Computed values

trigonal ordered AlAs<sub>0.5</sub>P<sub>0.5</sub> (space group P3m1) | PET-OMAD-S (machine-learned potential) | formation energy from the elements -0.49 eV/atom
B2 rhodium aluminide (space group Pm-3m) | LAK | density of electronic states g(E) within roughly 0.2 eV on either side of the Fermi level 0.256 states/eV per atom | Fermi velocity averaged over the Fermi surface 5.819 10⁵ m/s
trigonal TaNbCN (space group P3m1) | MACE-MPA-0 (machine-learned potential) (remark: without LO-TO splitting) | top zone-centre optical mode 464 cm^-1
zinc-blende beryllium sulfide (space group F-43m) | PBEsol | cell volume per atom 14.2 Å³ per atom
B1 lead selenide, ε_[001] = +3%, uniaxial | PET-OMat-S (machine-learned potential) | cell volume per atom 30.7 Å³ per atom; vs measured: unstrained PbSe (Fm-3m): volume = 28.71 Å³/atom (diffraction)
tetragonal ordered Mg<sub>0.5</sub>Hg<sub>0.5</sub>S (space group P-4m2), ε_[001] = -1%, uniaxial | PBE+D3(BJ) | cell volume per atom 24.3 Å³ per atom
hexagonal yttrium disilicide | LAK | cell volume per atom 19.2 Å³ per atom; vs measured: volume = 17.53 Å³/atom (diffraction)
cubic ZnTe (zinc telluride) (space group F-43m), under biaxial strain of +0.5% in the (111) plane | bond-order (force field) | strain-induced change in total energy 0.417 meV/atom | mean in-plane normal stress in the tension-positive convention 0.484 GPa
wurtzite indium antimonide (space group P6<sub>3</sub>mc) | WC | calculated E<sub>g</sub> 0.00 eV; vs measured: InSb (F-43m): band gap = 0.16 eV
ScInN2 (space group P-4m2), +1% biaxial strain in the (001) plane | optB88-vdW | m<sub>h</sub>* (harmonic average over directions) 1.146 m0
AlB2-type zirconium diboride, under biaxial strain of -0.8% in the (11-20) plane | PBE | density of electronic states g(E) within roughly 0.2 eV on either side of the Fermi level 0.104 states/eV per atom | strain-induced change in total energy 2.757 meV/atom | mean in-plane normal stress in the tension-positive convention -4.905 GPa
trigonal GaBPSb (space group P3m1) | PBEsol | formation energy from the elements -0.01 eV/atom